Computed values

| Compound | Symmetry | Theory | Mean atomic volume [Å^3/atom] | measured |
|---|---|---|---|---|
| Mg2ZnSeS2 | Cmc21 | r²SCAN | 22.8 | - |
| V2WC2 | P63mc, no. 186 | r²SCAN | 10.7 | - |
| D03 Fe3Ga | Fm-3m | r²SCAN | 12.2 | Fe3Ga (Pm-3m): volume 12.67 Å³/atom (diffraction) |
| Ca3CdZrTi3O12 | P2 | HSEsol | 11.3 | - |